With MACE-MPA-0 (machine-learned potential), we obtain for orthorhombic yttrium orthochromite (remark: not the ground state) an average volume per atom of 11.5 A^3/atom. Calculations on TiCrC2 (P4/mmm, no. 123) with PBEsol (remark: doubtful) yield an average volume per atom of 9.0 A^3/atom. When unstrained Ni3Fe (Pm-3m) is measured, the volume is 11.14 Å³/atom (diffraction). With PBE, we obtain for L12 Ni3Fe (Pm-3m) (+2.4% biaxial strain in the (001) plane) an average volume per atom of 11.4 A^3/atom. Calculations on LaSc (P4/mmm, no. 123) (-1% biaxial strain in the (001) plane) with PET-OMat-S (machine-learned potential) yield an average volume per atom of 30.3 A^3/atom. With PET-OMat-S (machine-learned potential), we obtain for Ga6InN7 (R-3m, no. 166) an average volume per atom of 10.2 A^3/atom. With PBEsol, we obtain for PdNi3Ge2Si2 (Pm, no. 6) an average volume per atom of 13.2 A^3/atom. Calculations on CaAgGaSb2 (P3m1, no. 156) with PBEsol yield an average volume per atom of 26.1 A^3/atom. With PBEsol, we obtain for Mg3Zr2O7 (Cmc21, no. 36) an average volume per atom of 11.3 A^3/atom. With optB88-vdW, we obtain for Sn3SiGe4 (P3m1, no. 156) (-3.6% biaxial strain in the (11-20) plane) an average volume per atom of 26.9 A^3/atom. With LDA, we obtain for Sn2ZnO3 (P4mm, no. 99) an average volume per atom of 15.9 A^3/atom. With PBE+D3(BJ), we obtain for BiSbS3 (Cm) an average volume per atom of 24.2 A^3/atom. Calculations on WMoS2Se2 (P3m1, no. 156) with PET-OMat-S+D3(BJ) (machine-learned potential) yield an average volume per atom of 18.6 A^3/atom. With MACE-MPA-0+D3(BJ) (machine-learned potential), we obtain for Mg3ZnO4 (P4/mmm, no. 123) an average volume per atom of 9.5 A^3/atom. Calculations on Ge3SiO8 (Cmmm) with rigid-ion Morse (force field) yield an average volume per atom of 9.1 A^3/atom. With MACE-MPA-0 (machine-learned potential), we obtain for Fe2Pt2Co3 (I4/mmm) an average volume per atom of 12.8 A^3/atom. Experiment gives HfSi (Pnma) a volume of 16.97 Å³/atom (diffraction). Calculations on HfSi (hafnium monosilicide) (Pm-3m, no. 221) with MACE-MPA-0 (machine-learned potential) yield an average volume per atom of 18.2 A^3/atom.